Calculated properties

Compound & Symmetry & Case & experiment & Functional & Remark & Result \\
\hline
GaBO$_2$Se & Cc & with the lattice vectors of GaBO$_2$Te & - & HSE06@PBE & - & computed minimum direct band gap 2.321 eV \\
TiMoN & Imma & +1% uniaxial strain along [010] & - & GGA-PBEsol & - & maximum first-shell bond length around nitrogen 2.150 Å; mean lateral strain ε$_{lat}$ -0.299 % \\
Re$_2$N$_3$F$_3$ & C2 & uniaxial strain ε = +1.5% along [001] & - & PET-MAD-S 1.6 (machine-learned potential) & - & mean atomic volume 12.8 Å^3/atom \\
ZrS2 & P63/mmc & - & - & LDA (VWN) & doubtful: it includes the strain energy of another functional's geometry & energy difference ΔE with respect to the Fm$\bar{3}$m phase -30.91 meV atom⁻¹ \\
AlB$_3$N$_4$ & Imm2 & - & - & r2SCAN+D3(BJ) & - & CBM effective mass 0.64 m₀ \\
SnSi5Ge6 & Cm & - & - & MACE-MPA-0 (machine-learned potential) & - & θ$_D$ from the mean sound velocity 340.3 K \\
zincblende GaP & - & under biaxial strain of -1% in the (001) plane & - & PET-OMat-S (machine-learned potential) & - & total energy per atom referenced to zero strain 1.805 meV atom⁻¹; average in-plane stress (tensile positive) -1.372 GPa \\
NbZr$_2$O$_6$ & I4/mmm & - & - & GGA-PBEsol & - & mean atomic volume 10.6 Å^3/atom \\
ZnCdIn$_4$Se$_8$ & C2 & uniaxial strain ε = +0.5% along [001] & - & r²SCAN & - & cell parameter a 8.250 Å; b-axis lattice constant 11.65 Å; c 8.297 Å; crystal density 5.284 g/cm³; average nearest-neighbour interatomic distance 2.564 Å; shortest Se–neighbor distance in the first coordination shell 2.489 Å \\
Li4AgI5 & I4/mmm & - & - & GGA-PBE & - & CBM effective mass 0.82 m₀ \\
La$_2$Mg$_{17}$ & R$\bar{3}$m & - & - & PET-OMat-S (machine-learned potential) & - & bulk modulus B 38 GPa \\
Te-I & - & - & - & r2SCAN+D3(BJ) & - & energy difference ΔE with respect to the Pm$\bar{3}$m phase -58.97 meV atom⁻¹ \\
MoCu5 & R-3c & +3% biaxial strain in the (0001) plane & - & PET-MAD-S 1.6 (machine-learned potential) & - & total energy per atom referenced to zero strain 21.36 meV atom⁻¹; average in-plane stress (tensile positive) 8.262 GPa \\
half-Heusler TmNiBi & - & - & - & PET-OMat-S (machine-learned potential) & - & formation enthalpy -0.64 eV per atom \\
joegoldsteinite (MnCr$_2$S$_4$) & - & - & - & r²SCAN & not the ground state & lowest optical-branch frequency at the BZ center (negative for an imaginary mode) 133.3 cm⁻¹ \\
InGa$_2$Al$_3$P$_6$ & P31m & - & - & r²SCAN & - & CBM effective mass 0.31 m₀ \\
alpha-Si$_3$N$_4$ & P31c & - & optical gap 5.6 eV (powder, diffuse reflectance edge) & GFN1-xTB (tight binding) & - & computed band gap E$_g$ 4.78 eV \\
SnGeSeTe & R3m & uniaxial strain ε = +3% along [0001] & - & vdW-DF-cx & - & total energy per atom referenced to zero strain 2.634 meV atom⁻¹; uniaxial stress σ (positive in tension) 1.044 GPa \\
cubic antiperovskite MgCNi$_3$ & - & pressurized to 6 GPa & - & GGA-PBEsol & - & N(E) within ~0.2 eV of E$_F$ 0.841 states/eV per atom \\
NbGeSb & P4/nmm & uniaxial strain ε = +3% along [110] & - & GGA-PBEsol & - & mean atomic volume 19.1 Å^3/atom \\
Mg$_2$TiGeO$_6$ & R3 & under biaxial strain of -0.8% in the (10$\bar{1}$0) plane & - & PBE+U & - & CBM effective mass 1.39 m₀ \\
h-BN & P63/mmc & -1% biaxial strain in the (0001) plane & - & rev-vdW-DF2 & doubtful & reciprocal of the direction-averaged inverse hole effective mass 1.148 m₀ \\
Ti$_2$TaMoSi$_4$ & Pmm2 & under biaxial strain of -0.75% in the (001) plane & - & LDA & - & N(E) within ~0.2 eV of E$_F$ 0.466 states/eV per atom \\
In$_2$GaAlO$_6$ & P$\bar{6}$m2 & under biaxial strain of +2.4% in the (0001) plane & - & MS2 & - & computed band gap E$_g$ 1.86 eV \\
CaMg$_4$Sc & P$\bar{6}$m2 & - & - & PET-OMat-S (machine-learned potential) & - & mean atomic volume 25.7 Å^3/atom \\
Ta$_4$Nb$_2$N$_3$ & Cm & under biaxial strain of +2% in the (001) plane & - & rSCAN & - & computed band gap E$_g$ 0.00 eV \\
Cu$_2$InGaO$_5$ & P6$_3$/mmc & - & - & SevenNet-l3i5 (machine-learned potential) & - & C44 38.82 GPa; Poisson's ratio ν$_H$ in the Hill approximation 0.403; longitudinal wave velocity of the polycrystalline aggregate 5.477 km/s; v$_t$ (polycrystal) 2.205 km/s; θ$_D$ from the mean sound velocity 324.5 K \\
inverse spinel Mg2SnO4 & Imma & - & - & MACE-MPA-0 (machine-learned potential) & - & mean atomic volume 12.0 Å^3/atom \\
MoSb$_2$ & Pnnm & under biaxial strain of -1.6% in the (001) plane & - & PET-OMat-S (machine-learned potential) & - & mean atomic volume 23.8 Å^3/atom \\
YRe$_2$SiC & Cmcm & uniaxial strain ε = -0.75% along [100] & - & GGA-PBEsol & - & maximum first-shell bond length around carbon 1.931 Å; mean lateral strain ε$_{lat}$ 0.246 % \\
AlScO$_3$ & P3m1 & - & - & LDA & - & formation enthalpy -3.46 eV per atom \\
tetragonal GeO$_2$ & - & - & volume 9.22 Å³/atom (diffraction) & GGA-PBE & - & mean atomic volume 9.8 Å^3/atom \\